rVV10 gives Ga5PBi2Sb2 (R3m) a theoretical band gap of 0.00 eV. mTASK gives A15 V₃Ir (biaxially strained by +3.6% in the (111) plane, cell otherwise fixed) a theoretical band gap of 0.00 eV. Measurements on unstrained V3Ir (A15, Pm-3n) find a band gap of 0 eV (a metal, no gap). r2SCAN meta-GGA predicts that Cd3Mg3S5Te (P3m1) has a theoretical band gap of 0.66 eV. HSE12s predicts that CsCl-type CoSi has a theoretical band gap of 0.00 eV. GGA-PBEsol gives Mn2Fe4Al3Sn3 (Imm2) a theoretical band gap of 0.00 eV. HSE06 hybrid DFT gives Cu2InBSe4 (I-4) a theoretical band gap of 1.77 eV. HSE06 hybrid DFT predicts that tetragonal InSb (P4₂/mnm, #136) has a theoretical band gap of 0.32 eV. Measurements on InSb (ZnS type, F-43m) find a band gap of 0.17 eV (298 K). HSE06 hybrid DFT gives HgGeF6 (R-3m) (on the lattice of HgHfF6) a theoretical band gap of 4.19 eV. HSE12s+SOC predicts that orthorhombic Ba₃SnS₄ (Pmm2, #25) (under 6 GPa) has a theoretical band gap of 1.30 eV. r2SCAN meta-GGA gives P2O2Te (I4/mmm) a theoretical band gap of 0.00 eV. HSE06 hybrid DFT gives orthorhombic WV₃N₄ (Pmm2, #25) a theoretical band gap of 0.00 eV. HISS gives tetragonal TiNbGa₂As₂ (P4mm, #99) (lattice fixed to that of TiNbSi₂As₂) a theoretical band gap of 0.00 eV. HSE06 hybrid DFT gives rhombohedral Ba₂PCl (R3̄m, #166) a theoretical band gap of 1.82 eV. r²SCAN+rVV10 gives rhombohedral Y₃Ge₂ (R3̄m, #166) a theoretical band gap of 0.00 eV. LDA (VWN) gives TiAl3-type VPd₃ ((001) biaxial strain, ε = +2%) a theoretical band gap of 0.00 eV. optB86b-vdW predicts that In3BP3As (Amm2) (remark: doubtful: the gap is so narrow that the bands may be crossed or inverted) has a theoretical band gap of 0.07 eV. AM05 predicts that trigonal Zn₅Hg₃S₈ (P3m1, #156) has a theoretical band gap of 0.39 eV. GGA-PBEsol predicts that tetragonal CeMnSi (P4/nmm, #129) has a theoretical band gap of 0.00 eV. HSE06 hybrid DFT predicts that Ba2MgSb2 (Cmc21) has a theoretical band gap of 1.24 eV. r²SCANh predicts that monoclinic InAlS₂ (C2/c, #15) (lattice fixed to that of InAlSe₂) has a theoretical band gap of 1.45 eV. DFT-LDA gives orthorhombic BaMg₂SeS₂ (Immm, #71) (uniaxially strained by +3% along [001], zero transverse strain) a theoretical band gap of 1.50 eV. DD-RSH-CAM gives rhombohedral BeZnSTe (R3m, #160) (+0.8% [0001] uniaxial strain) a theoretical band gap of 1.85 eV. rSCAN predicts that tetragonal TiPtAl₂ (P4/mmm, #123) (lattice fixed to that of TiCuAl₂) has a theoretical band gap of 0.00 eV. PBE0 predicts that trigonal ZrSSe (P3m1, #156) (under 3 GPa) has a theoretical band gap of 1.64 eV. In experiments on ZrSSe (alloy, P-3m1) at ambient pressure, the band gap is 1.32 eV (optical absorption).